Calculated properties

According to SCAN, PbS6SnTi2 [P4/mmm] has a calculated band gap of 0.00 eV.
According to PBE+U, Cd3Mn2O7 [I4/mmm] has a volume of 11.5 Å³/atom.
According to r²SCAN, alpha-boron (ε_[1-100] = +0.75%, uniaxial) (remark: without LO-TO splitting) has a highest zone-center phonon of 1190 cm-1.
At the r²SCAN+D3(BJ) level, ordered WSe1.75Te0.25 [Pm] (+1.6% equibiaxial strain in (001), other strain components zero) shows a mean distance to the nearest neighbour of 2.557 Å, a shortest distance from Te to its first shell of neighbours of 2.712 Å and a longest distance from Te to its first shell of neighbours of 2.716 Å.
At the rVV10+U level, BiCr2O6Y [R3] shows a magnetic moment of 0.60 μB/atom.
At the r²SCAN level, ordered Ge0.875Si0.125 [Amm2] ([001], [100] shear strain component = +2.25%) shows a lowest optical phonon at the zone centre (negative if imaginary) of 64.85 cm⁻¹.
At the PBE level, ordered Sc0.5Ga0.5N [P4/mmm] shows an elastic constant C44 of 148.3 GPa.
At the r²SCAN level, GePd2Ru2Si [P-6m2] shows a density of states within about 0.2 eV of the Fermi level of 0.652 states/eV per atom.
According to PBEsol+SOC, ordered Al0.5Ga0.5N [P3m1] has a hole mass (harmonic mean over directions) of 0.692 m_e.
At the PBE level, ordered K0.8Na0.2Cl [C2/m] shows a shortest distance from K to its first shell of neighbours of 3.113 Å and a longest distance from K to its first shell of neighbours of 3.227 Å.
At the PBE level, B2Ni2Tb [C2/c] shows a lattice constant a of 8.408 Å, a lattice constant b of 5.294 Å, a lattice constant c of 6.847 Å and a β of the conventional cell of 126.9 °. Measurements on B2Ni2Tb (C2/c) find a = 8.389, b = 5.245, c = 6.89 Å (diffraction, on the paper's own axes).
At the MACE-MPA-0 (machine-learned potential) level, silica [Pccn] (+0.8% equibiaxial strain in (100)) shows an energy relative to the unstrained cell of 1.126 meV/atom and a mean in-plane stress, positive in tension of 1.613 GPa.
At the GW (G₀W₀@PBE) level, Ruddlesden-Popper Sr2TiO4 [I4/mmm] (at 15 GPa) shows a calculated band gap of 4.06 eV. When Sr2TiO4 (I4/mmm) at ambient pressure is measured, the band gap is 3.52 eV (powder, 295 K, diffuse reflectance).
At the PBE level, baddeleyite-type TiO2 [P21/c] shows a formation energy of -3.01 eV/atom. Experimentally, TiO2 (phase not stated) has a formation enthalpy of -944.7 kJ/mol (298 K).
According to mBJ, CdS3Zn2 [P3m1] (+1.6% equibiaxial strain in (0001)) has an electron effective mass of 0.28 m_e.
According to PW91, C3Tl4 [R-3m] has a density of states within about 0.2 eV of the Fermi level of 0.182 states/eV per atom.
According to PBEsol, BaNiS2 [P4/nmm] (ε_[001] = +1%, uniaxial) has a density of states within about 0.2 eV of the Fermi level of 0.506 states/eV per atom.
At the PBEsol level, SbTe4 [P4/mcc] (in the NbTe4 lattice) shows a mean distance to the nearest neighbour of 2.909 Å and a mean distance from the Sb site to its 8 nearest neighbours of 3.182 Å.
According to PBEsol, C3Nb2Ta [P-6m2] (-1.2% equibiaxial strain in (0001)) has a strain normal to the (0001) plane of 0.365 %.
At the r²SCAN level, PtSi4Ti3 [Pm] (ε_[001] = -3%, uniaxial) shows a density of states within about 0.2 eV of the Fermi level of 0.572 states/eV per atom, an energy relative to the unstrained cell of 4.095 meV/atom and a uniaxial stress, positive in tension of -2.792 GPa.
At the PBEsol level, AlGaMgO4 [R3m] (+1.2% equibiaxial strain in (11-20)) shows an electron effective mass of 0.30 m_e.
At the LDA level, AlGaO3 [Pmn21] (-1% equibiaxial strain in (001)) (remark: doubtful) shows a hole mass (harmonic mean over directions) of 2.290 m_e.
According to PBE, PtNi3 [C2/m] (+2% uniaxial strain along [010]) has a longest distance from Ni to its first shell of neighbours of 2.788 Å and a mean transverse strain of -0.735 %.
At the PBEsol level, hexagonal lithium phosphide (remark: doubtful) shows a mean distance to the nearest neighbour of 2.476 Å.
At the LDA level, ordered Hf0.75Zr0.25O2 [P-4m2] (+2% equibiaxial strain in (100)) shows a calculated band gap of 4.20 eV.
At the PBEsol+D3(BJ) level, ordered Mg0.5Zn0.5O [R3m] (+2.4% equibiaxial strain in (0001), other strain components zero) shows an electron effective mass of 0.23 m_e.
At the PBEsol level, SSbTh [P4/nmm] (remark: doubtful) shows a density of states within about 0.2 eV of the Fermi level of 0.452 states/eV per atom.
According to PBEsol, CN5Nb3Ta3 [Cm] has a density of states within about 0.4 eV of the Fermi level of 0.271 states/eV per atom.
According to PBEsol, AuCu2 [I4/mmm] (ε_[110] = -0.5%, uniaxial) has a lattice constant a of 3.035 Å, a lattice constant c of 8.633 Å, a density of 13.53 g/cm³, a mean distance to the nearest neighbour of 2.529 Å, a shortest distance from Cu to its first shell of neighbours of 2.475 Å and a longest distance from Cu to its first shell of neighbours of 3.077 Å.
At the PBE level, CoPt [Pm-3m] shows a formation energy of 0.05 eV/atom. Experimentally, CoPt (P4/mmm) has a formation enthalpy of -25 kJ/mol (thermochemical compilation).
According to PBE, GeN4Si2 [Imma] (-1.6% equibiaxial strain in (001)) has a longest distance from N to its first shell of neighbours of 2.007 Å and a strain normal to the (001) plane of 1.178 %.
According to PET-MAD-S 1.6 (machine-learned potential), GaSn [P63/mmc] (remark: without LO-TO splitting) has a highest zone-center phonon of 159 cm-1.